First-principles data

Formula	Symmetry	Functional	Result	measured
LiBSe2	I-42d	r2SCAN shifted to the HSE06 gap	refractive index at 589 nm (E ⊥ c) 2.54; refractive index along the c axis at 589 nm 2.52	-
Au2NaK3As2	Pm	r2SCAN+rVV10 shifted to the HSE06 gap	refractive index n for 589 nm light polarised at 31° to the c axis 2.70; index of refraction at 45° to the a-axis for a wavelength of 589 nm 4.00; refractive index nb at 589 nm 4.84	-
TbMoB4	Pbam	r2SCAN shifted to the HSE06 gap	RI at 589 nm (along a) 3.78; refractive index nb at 589 nm 4.04; refractive index along the c axis at 589 nm 3.83	-
C8H8N2Se	P2_1/c	r2SCAN+rVV10 shifted to the HSE06 gap	refractive index n for 589 nm light polarised at 10° to the c axis 1.70; refractive index nb at 589 nm 1.93; refractive index at 589 nm nearly parallel to a* 2.32	-
Ni3GeS4	C2	r2SCAN shifted to the HSE06 gap	refractive index nb at 589 nm 2.46; index of refraction at 5° to the a-axis for a wavelength of 589 nm 1.94; refractive index at 589 nm approximately along c* 3.28	-
magnesium tantalate	Pbcn	r2SCAN shifted to the HSE06 gap	RI at 589 nm (along a) 2.07; refractive index nb at 589 nm 2.04; refractive index along the c axis at 589 nm 2.12	MgTa2O6 (P42/mnm): refractive index 2.07 (in the basal plane, direct focusing in a polarizing microscope), refractive index 2.18 (along c, direct focusing in a polarizing microscope)
Sr3OS2	P-3m1	r2SCAN shifted to the HSE06 gap	refractive index at 589 nm (E ⊥ c) 2.09; refractive index along the c axis at 589 nm 2.12	-
VSr2BaF8	P2/m	r2SCAN+U shifted to the HSE06 gap	refractive index n for 589 nm light polarised at 38° to the c axis 1.51; index of refraction at 43° to the a-axis for a wavelength of 589 nm 1.52; refractive index nb at 589 nm 1.52	-
NiBa2F6	I4/mmm	r2SCAN+U shifted to the HSE06 gap	refractive index at 589 nm (E ⊥ c) 1.60; refractive index along the c axis at 589 nm 1.59	-
ZnAg2SrF8	P-1	r2SCAN shifted to the HSE06 gap	refractive index n for 589 nm light polarised at 51° to the c axis 1.56; refractive index n for 589 nm light polarised at 40° to the c axis 1.84; refractive index at 589 nm in a direction 43° from the b axis 1.89	-
InNdCaBr6	P-31c	r2SCAN+rVV10 shifted to the HSE06 gap	refractive index at 589 nm (E ⊥ c) 1.99; refractive index along the c axis at 589 nm 1.98	-
ScNiZnO4	C2/c	r2SCAN+U shifted to the HSE06 gap	refractive index along the c axis at 589 nm 2.61; refractive index nb at 589 nm 2.65; refractive index n at 589 nm for polarisation normal to (100) 2.82	-
HfBi2SrO6	R3	r2SCAN shifted to the HSE06 gap	refractive index at 589 nm (E ⊥ c) 2.31; refractive index along the c axis at 589 nm 2.25	-
K5Rb2O2Br3	I4/mmm	r2SCAN+rVV10 shifted to the HSE06 gap	refractive index at 589 nm (E ⊥ c) 1.69; refractive index along the c axis at 589 nm 1.73	-
PtSrO3	P6_3mc	r2SCAN shifted to the HSE06 gap	refractive index at 589 nm (E ⊥ c) 2.12; refractive index along the c axis at 589 nm 2.43	-
DySO4F	Pnma	r2SCAN shifted to the HSE06 gap	RI at 589 nm (along a) 1.65; refractive index nb at 589 nm 1.62; refractive index along the c axis at 589 nm 1.65	-
HgLuRbS3	Cmcm	r2SCAN+rVV10 shifted to the HSE06 gap	RI at 589 nm (along a) 2.39; refractive index nb at 589 nm 2.28; refractive index along the c axis at 589 nm 2.56	-
PuAgNaSe3	Cmcm	r2SCAN+rVV10 shifted to the HSE06 gap	RI at 589 nm (along a) 2.83; refractive index nb at 589 nm 2.86; refractive index along the c axis at 589 nm 2.75	-
ZrCrCuS4	P2	r2SCAN shifted to the HSE06 gap	refractive index nb at 589 nm 3.94; refractive index n for 589 nm light polarised at 45° to the c axis 3.97; index of refraction at 38° to the a-axis for a wavelength of 589 nm 4.26	-
V2CuBaNa2O8	C2/c	r2SCAN shifted to the HSE06 gap	refractive index nb at 589 nm 1.94; index of refraction at 30° to the a-axis for a wavelength of 589 nm 1.95; refractive index n for 589 nm light polarised at 33° to the c axis 1.96	-
Fe4CaRaO8	P-31m	r2SCAN+U shifted to the HSE06 gap	refractive index at 589 nm (E ⊥ c) 2.04; refractive index along the c axis at 589 nm 2.08	-
Zn2MnSbO6	P21/m	r2SCAN+U shifted to the HSE06 gap	refractive index n for 589 nm light polarised at 17° to the c axis 2.08; refractive index nb at 589 nm 2.25; index of refraction at 21° to the a-axis for a wavelength of 589 nm 2.27	-
CuLaSrS3	Pnma	r2SCAN shifted to the HSE06 gap	RI at 589 nm (along a) 2.76; refractive index nb at 589 nm 2.72; refractive index along the c axis at 589 nm 2.80	-
Ag3KRb2P2	R-3m	r2SCAN+rVV10 shifted to the HSE06 gap	refractive index at 589 nm (E ⊥ c) 3.48; refractive index along the c axis at 589 nm 2.86	-
KYP2O6	C2/c	r2SCAN shifted to the HSE06 gap	refractive index n for 589 nm light polarised at 28° to the c axis 1.61; refractive index nb at 589 nm 1.62; index of refraction at 32° to the a-axis for a wavelength of 589 nm 1.62	-
Sn2Ir2VNb	Pm	r2SCAN shifted to the HSE06 gap	refractive index nb at 589 nm 7.22; refractive index at 589 nm normal to the ab plane 7.23; RI at 589 nm (along a) 7.56	-
LiGdOS	P4/nmm	r2SCAN shifted to the HSE06 gap	refractive index at 589 nm (E ⊥ c) 2.29; refractive index along the c axis at 589 nm 2.20	-
Gd3ONTe2	Pnma	r2SCAN shifted to the HSE06 gap	RI at 589 nm (along a) 3.02; refractive index nb at 589 nm 3.39; refractive index along the c axis at 589 nm 2.93	-
RbWOBr4	C2/m	r2SCAN+U+rVV10 shifted to the HSE06 gap	refractive index n for 589 nm light polarised at 29° to the c axis 2.17; index of refraction at 10° to the a-axis for a wavelength of 589 nm 2.34; refractive index nb at 589 nm 3.20	-
strontium tantalum oxynitride	Pmc2_1	r2SCAN shifted to the HSE06 gap	RI at 589 nm (along a) 2.25; refractive index nb at 589 nm 2.50; refractive index along the c axis at 589 nm 2.72	-
Na2S2O3	P21/c	r2SCAN shifted to the HSE06 gap	index of refraction at 24° to the a-axis for a wavelength of 589 nm 1.65; refractive index nb at 589 nm 1.71; refractive index n for 589 nm light polarised at 18° to the c axis 1.75	-
Hg3(SO4)2(OH)2·H2O	C2/c	r2SCAN+rVV10 shifted to the HSE06 gap	index of refraction at 44° to the a-axis for a wavelength of 589 nm 1.79; refractive index n for 589 nm light polarised at 35° to the c axis 1.81; refractive index nb at 589 nm 1.91	-